PBEsol+DMFT at 600 K with a fixed double counting, paramagnetic gives MnNi2 [#62] (double counting: fixed, kelvin: 600) a paramagnet's gap by DMFT of 0.0 eV, a paramagnet's largest lasting local moment along one axis by DMFT of 3.5 μB and a largest instantaneous local moment along one axis by DMFT of 3.67 μB.

PBEsol+DMFT at 600 K, paramagnetic predicts that La2NiO4 [Cmce] has a largest instantaneous local moment along one axis by DMFT of 1.89 μB, a paramagnet's largest lasting local moment along one axis by DMFT of 1.8 μB and a gap of the paramagnet by DMFT of 1.8 eV. In the lab, it shows a band gap of 4.0 eV (charge-transfer gap from optical and X-ray absorption spectra).